Simulation summary

* PdPb2 in I4/mcm, Cu substituting for Pd, 1 in 8: r²SCAN (remark: doubtful: it includes the strain energy of another functional's geometry) substitution energy 0.90 eV
* TiMoC in #119: SevenNet-0 (machine-learned potential) bulk modulus 198 GPa
* HfN in #216, Ta substitutional on Hf, 1 in 16: GGA-PBE density of states within about 0.4 eV of the Fermi level 0.343 states/eV per atom
* (010) HfVO₄ surface in #7, 14.8 Å film: GGA-PBE largest spin moment on one atom 1.049 μB
* (111) Ta₃Cu surface in #221, 7.0 Å film: r²SCAN computed band gap 0.00 eV
* (010) ZrTiSi₂ surface in #31, 13.5 Å film: GGA-PBE surface energy 2.41 J/m²
* Si₃C in #166, P substitutional on C, 1 in 8: r²SCAN density of states within about 0.4 eV of the Fermi level 0.154 states/eV per atom
* (110) vacancy-ordered double perovskite Cs₂PtBr₆ surface, 15.0 Å film: r²SCAN ionization potential 6.65 eV
* Cs5RbCl6 in P-3m1, neutral Cl vacancy (site 1 of 3), 36-atom cell, from the pure elements: MACE-MPA-0 (machine-learned potential) defect formation energy 4.07 eV
* (100) HfO₂ surface in #137, 10.8 Å film: optB88-vdW (remark: doubtful: it includes the strain energy of another functional's geometry) surface energy 1.39 J/m²
* Mn₂PAsS₆ in #8: rev-vdW-DF2 energy of formation -0.40 eV per atom
* alpha-PbO2-type GeO₂: rev-vdW-DF2 volume 9.6 Å³ per atom [expt.: GeO2 (P42/mnm): volume 9.26 Å³/atom (diffraction)]
* MgZnSe₂ in #115, Fe substitutional on Mg, 25% Fe: rSCAN net spin moment of the cell 4 μB, largest spin moment on one atom 3.340 μB
* Hf2Zr2WC5 in R-3m: PET-OMAD-S (machine-learned potential) bulk modulus 249 GPa
* (112̄0) BePdF₆ surface in #148, 7.2 Å film: GGA-PBE electron affinity 9.25 eV
* delafossite LuAgO₂ in #166, Na substitutional on Ag, 1 in 7: HSE06@PBE computed widest gap near the Fermi level 3.678 eV, computed gap between filled and empty levels 3.678 eV
* (112̄0) Ge₃Si surface in #160, 4.0 Å film, hydrogen-capped: PET-OMat-S (machine-learned potential) surface energy relative to the bulk and H2 molecules 0.191 J/m²
* (110) rocksalt CdS surface in #225, 13.3 Å film: GGA-PBEsol surface energy 0.73 J/m²
* (001) pyrite-type PtSb₂ surface in #205, 6.5 Å film: DFT-LDA electron affinity 4.73 eV
* (110) LiRhAl₂ surface in #225, 8.5 Å film: GGA-PBE work function 3.79 eV
* SiO₂ in #8, neutral O monovacancy (site 8 of 14), 36-atom cell: TPSS computed widest gap near the Fermi level 5.539 eV, computed gap between filled and empty levels 5.539 eV [expt.: undoped SiO2 (phase not stated): band gap 9.0 eV (indirect)]
* OsRuAs4 in P2/m, (110) surface, 10.6 Å film: GGA-PBE computed band gap 0.00 eV
* corundum-type In2O3 in R-3c, Mo substituting for In, 1 in 12: RPBE (remark: doubtful: it includes the strain energy of another functional's geometry) substitution energy 0.41 eV
* (010) Cd₂ZnSTe₂ surface in #8, 6.6 Å film: PBE0@PBE ionization potential 6.43 eV
* Pd₄Si₃Ge in #6: MS2 (remark: doubtful: it includes the strain energy of another functional's geometry) energy of mixing from PdSi and PdGe in the Pnma structure 4.642 meV/atom
* Sb₂Ge₃O₉ in #176, sheet, 2 layers: r²SCAN+D3(BJ) mean distance to the nearest neighbour 1.776 Å, height between the outermost atoms 9.682 Å, mean spacing of the layers 4.771 Å
* (010) Zr₂Ti₂NbN₅ surface in #71, 4.4 Å film: r²SCAN density of states within about 0.2 eV of the Fermi level 0.570 states/eV per atom
* molysite (FeCl₃), sheet, 2 layers: r²SCAN+rVV10 (remark: not the ground state) electron affinity 6.56 eV
* atokite (Pd₃Sn), (111) face, 6.9 Å film: r²SCAN work function 4.72 eV
* (010) InGaAl₂P₄ surface in #8, 7.9 Å film: LAK ionization potential 5.96 eV
* (101) LaRu₂P₂ surface in #139, 3.8 Å film: PBE+rVV10L density of states within about 0.2 eV of the Fermi level 1.046 states/eV per atom
* Mn₄Sb₃As in #187: GGA-PBEsol (remark: doubtful: it includes the strain energy of another functional's geometry) energy of mixing from MnSb and MnAs in the P63/mmc structure 35.90 meV/atom